Computed values

post-perovskite MgGeO3 (space group Cmcm), Sn substituting for Mg, 1 in 6 by HSE06 => calculated largest energy gap near the Fermi level 2.308 eV, calculated occupied-unoccupied gap 1.723 eV; vs lab value: undoped MgGeO3 (Pbca): optical gap 5.68 eV (polycrystal, 295 K, diffuse reflectance)